- ordered ReSSe₀.₅Te₀.₅ in P3m1: MACE-MPA-0 (machine-learned potential) (remark: doubtful: it includes the strain energy of another functional's geometry) E_f -0.1 eV/atom
- AlN, -1.5% [112̄0] uniaxial strain: DFT-PBE (remark: without LO-TO splitting) top zone-centre optical mode 712 1/cm [measured: AlN (F-43m): highest zone-centre phonon = 646 cm⁻¹ (film, infrared spectroscopic ellipsometry)]
- WO3 in P4/nmm: DFT-PBEsol GH 100.2 GPa, VRH Young's modulus 255.1 GPa, E − E(P6/mmm) -16.99 meV per atom, νH 0.274, aggregate compressional wave velocity VP 6.820 km/s
- 4H-Au in P63/mmc: optB88-vdW near-Fermi-level density of states (DOS, window half-width ≈ 0.2 eV) 0.276 states/eV per atom
- ordered CaMg₀.₅Zn₁.₅O₃ in R3, biaxial ε∥ = -3%, (0001) plane: DFT-PBE average electron effective mass 0.27 mₑ
- Al2AsSb in P4/mmm: TPSS cell volume per atom 21 A^3/atom
- 1T-TiSe₂: DFT (LDA) (remark: without LO-TO splitting) top zone-centre optical mode 315 1/cm
- ordered Ta₁.₅Nb₀.₅TiC₃ in Pm: SCAN near-Fermi-level density of states (DOS, window half-width ≈ 0.4 eV) 0.303 states/eV per atom